Simulation summary

When L12 VPt3 is calculated with r2SCAN, the modulus of rigidity is 116 GPa and the Young's modulus E is 302 GPa. We ran r2SCAN on TaSn (space group R-3m, #166) and found that its formation energy per atom is 0.00 eV/atom. We ran r2SCAN on Zr2Fe2In (space group Cmmm, #65) and found that its average volume per atom is 18.2 Å^3/atom. When NaLi3Hg2O4 (space group Cm, #8) is calculated with a learned potential, on a structure that the potential relaxed and DFT didn't, the equilibrium volume V_0 from ML force field relaxation only (no DFT relaxation) is 15.65 Å^3/atom, the E_f (MLIP energy and geometry, not DFT-relaxed) is -1.420 eV/atom and the energy relative to competing phases from a machine-learning potential, on a geometry optimized with the potential but not with DFT is 49 meV atom⁻¹. When ZnPdF6 (space group R-3, #148) is calculated with r2SCAN, the magnetic moment per atom is 0.00 μB per atom. We ran r2SCAN on Fe3GaIr2O9 (space group P63/mcm) (remark: the magnetic order is undecided) and found that its magnetic moment per atom is 0.33 μB per atom. When CoGaSn2Sb3 (space group P-1, #2) is calculated with r2SCAN+rVV10, the average volume per atom is 27.4 Å^3/atom. When CuV6O15 (space group Fmm2) is calculated with r2SCAN (remark: the magnetic order is undecided), the magnetic moment per atom is 0.02 μB per atom. We ran r2SCAN on Ti5Si2O (space group Immm, #71) and found that its calculated density is 4.58 g cm⁻³, its signed distance to the hull of all other phases (positive above) is 219 meV atom⁻¹, its cohesive energy E_c is 5.50 eV/atom and its Fermi-level density of states is 0.50 per eV per atom. We ran HSE06 on wolframite-type ScNbO4 (space group P2/c, #13) and found that its computed smallest direct band-gap energy E_g,dir is 5.17 eV. When ScNbO4 (P2/c) is measured, the band gap is 4.8 eV (monoclinic wolframite-type, powder, UV-vis diffuse reflectance). We ran r2SCAN+U on AgCrVO4 (space group P1, #1) and found that its calculated density is 4.81 g cm⁻³ and its signed distance to the hull of all other phases (positive above) is 172 meV atom⁻¹. We ran r2SCAN+rVV10 on Cs8AuTl3In5Ga3 (space group R-3, #148) and found that its average volume per atom is 40.7 Å^3/atom. We ran r2SCANh on MgScHfTiO6 (space group R3, #146) and found that its magnetic moment per atom is 0.00 μB per atom. When 3C-AlN is calculated with r2SCAN+rVV10, the average volume per atom is 10.4 Å^3/atom. Experiment gives AlN (P63mc) a volume of 10.43 Å³/atom (diffraction). When Mg3NbO4 (space group I-43m) is calculated with r2SCAN, the average volume per atom is 9.8 Å^3/atom. When RbCuCoO2 (space group P2/c, #13) is calculated with r2SCAN+U, the largest local moment is 2.45 μB, the J_s is 0.00 T and the energy of the lowest non-ferromagnetic order relative to the ferromagnetic state is -29 meV per magnetic atom. When a (110)-oriented surface of HfZn3 (space group Cmcm, #63) is calculated with r2SCAN, the vacuum work function is 4.32 eV. When Nd2Pd3Sb4 (space group Pmma, #51) is calculated with r2SCAN+rVV10 (remark: 4f moments left out), the magnetic moment per atom is 0.00 μB per atom. When a (100)-oriented surface of CaY2O4 (space group I-42d, #122) is calculated with r2SCAN (remark: may be polar), the surface energy is 1.82 J/m². When Mn2WN3 (space group Cm, #8) is calculated with r2SCAN, the formation energy per atom is -0.55 eV/atom. We ran r2SCAN+rVV10 on CoNi2P (space group I-4, #82) and found that its formation energy per atom is -0.35 eV/atom. When SrMgTe2 (space group P-3m1) is calculated with r2SCAN+rVV10, the compression modulus is 43 GPa. When Sb2B4O8(C2O4) (space group P21/c, #14) is calculated with r2SCAN+rVV10, the average volume per atom is 11.7 Å^3/atom. When Ti4Mo (space group I4/m) is calculated with PBEsol, the formation energy per atom is -0.04 eV/atom.